Computed values

We ran r2SCAN on TiLiPO (Pmma, #51) and found that its average volume per atom is 14.6 Å³ per atom. When bismuth dioxide (C2/c, #15) ((100) in-plane biaxial strain of -1.5%) is calculated with optB88-vdW (remark: doubtful), the hole effective mass mh* harmonically averaged over directions is 3.556 mₑ. We ran r2SCAN on InCoZrMg (P4/nmm, #129) (remark: doubtful: it includes the strain energy of another functional's geometry) and found that its energy per atom referenced to the F-43m atomic arrangement is 109.3 meV/atom. We ran HSE06 on Ta3MoC4 (Pm-3m) and found that its formation energy is -0.49 eV per atom. We ran r2SCAN on Mg2TiVIr2Zn2 (P-4m2) and found that its unit-cell edge length a is 4.360 Å, its unit-cell parameter c is 6.177 Å, its crystal density is 9.370 g/cc and its average nearest-neighbor distance is 2.652 Å. We ran MEAM (force field) on AgCu (R-3m) (+0.75% uniaxial strain along [0001]) and found that its average volume per atom is 14.7 Å³ per atom. We ran r2SCAN-L on ZrN (P63/mmc) and found that its mean density of states in a window of roughly ±0.2 eV centred on EF is 0.227 states/eV per atom. When ZrHf3S8 (R-3m, #166) (under uniaxial strain of +1.2% in the [1-100] direction) is calculated with GLLB-SC, the hole effective mass mh* harmonically averaged over directions is 0.445 mₑ. When InCu2AgPd2 (P-6m2, #187) (8 GPa) is calculated with r2SCAN, the average volume per atom is 14.5 Å³ per atom. When C4H8N2O2S (P-1, #2) is calculated with r2SCAN+D4, the formation energy is -0.18 eV per atom. When In2Al5P3Bi4 (R3m, #160) is calculated with PET-OMat-S (machine-learned potential) (remark: without LO-TO splitting), the highest phonon wavenumber at q = 0 (without LO–TO splitting) is 405 cm-1. When InAlMgSiO6 (R3, #146) is calculated with BEEF-vdW, the average volume per atom is 10.0 Å³ per atom. When Cd3HgZn4Se8 (R3m) (at 6 GPa) is calculated with r2SCAN, the relative volume change is -8.363 %. We ran PBEsol on CuWBa2O6 (I4/mmm, #139) ((001) in-plane biaxial strain of +1%) and found that its net magnetization is 0.10 μB per atom. When RhSr2RaO5 (Immm, #71) is calculated with r2SCAN+rVV10 (remark: doubtful: the average over energy may be far from the value at the Fermi level itself, and can even change the other way), the mean density of states in a window of roughly ±0.2 eV centred on EF is 0.484 states/eV per atom. We ran BLYP on Fe5Si (P-62m, #189) and found that its net magnetization is 1.91 μB per atom. When orthorhombic NiTiSi (under uniaxial strain of -2% in the [100] direction) is calculated with r2SCAN, the largest Si–ligand distance in the first coordination shell is 2.619 Å and the average transverse strain is 0.531 %. We ran LDA on CuBaSi (P63/mmc, #194) (remark: doubtful: it includes the strain energy of another functional's geometry) and found that its formation energy is -0.28 eV per atom. When Ga2In3AsSb4 (R3m, #160) ((0001) in-plane biaxial strain of +1%) is calculated with PBEsol, the average volume per atom is 31.3 Å³ per atom. We ran HSEsol on Ta3TiC2Si2 (P3m1) and found that its lowest optical-branch frequency at the BZ center (negative for an imaginary mode) is 87.68 cm-1. When Fe3ScSr2O9 (P-3m1, #164) (cell parameters taken from Sr2LaFe3O9) is calculated with HSE06, the net magnetization is 0.87 μB per atom. When SiO2 (Ama2) is calculated with MACE-MPA-0 (machine-learned potential), the average volume per atom is 15.9 Å³ per atom. When SiO2 (P3221) is measured, the volume is 12.54 Å³/atom (diffraction). When HgSiS (P3m1, #156) is calculated with HSE06, the calculated Eg is 0.77 eV. We ran rVV10 on C12H12N2Se2 (P-1, #2) (3 GPa) and found that its conduction-band effective mass is 1.51 mₑ. We ran rev-vdW-DF2 on GeAs2Te4 (R-3m, #166) (ordering with R-3m symmetry, 20% of pairs unlike) and found that its formation energy is -0.04 eV per atom. We ran BLYP on PtIrGe2Si2 (R-3m, #166) and found that its mean density of states in a window of roughly ±0.2 eV centred on EF is 0.218 states/eV per atom. We ran SevenNet-0 (machine-learned potential) on CoSn (Pm-3m) (on the lattice of CoAl) and found that its Voigt–Reuss–Hill shear modulus is 132.1 GPa, its aggregate Young's modulus Y (VRH) is 358.9 GPa, its elastic tensor component C11 is 554.8 GPa, its elastic tensor component C12 is 354.8 GPa, its elastic tensor component C44 is 159.2 GPa and its Poisson's ratio (Hill) is 0.358. When Mn4Se3S (P-43m) is calculated with PBEsol (remark: not the ground state), the mean density of states in a window of roughly ±0.2 eV centred on EF is 0.546 states/eV per atom, the spin polarization around the Fermi energy is -42.94 %, the Voigt–Reuss–Hill shear modulus is 13.33 GPa, the aggregate Young's modulus Y (VRH) is 35.68 GPa, the elastic tensor component C11 is 47.47 GPa and the elastic tensor component C12 is 31.53 GPa. When FeRh5 (P4/mmm, #123) is calculated with PBEsol, the formation energy is 0.00 eV per atom. We ran MACE-MPA-0 (machine-learned potential) on Al3Fe2RhHf3 (P-62m, #189) and found that its lowest optical-branch frequency at the BZ center (negative for an imaginary mode) is 67.50 cm-1. We ran PET-OMat-S (machine-learned potential) on HgCd2S2Te (I-4m2, #119) and found that its compression modulus is 45 GPa. When In2PdPtLa (P4/nmm, #129) is calculated with PBEsol, the crystal density is 10.10 g/cc and the average nearest-neighbor distance is 2.795 Å.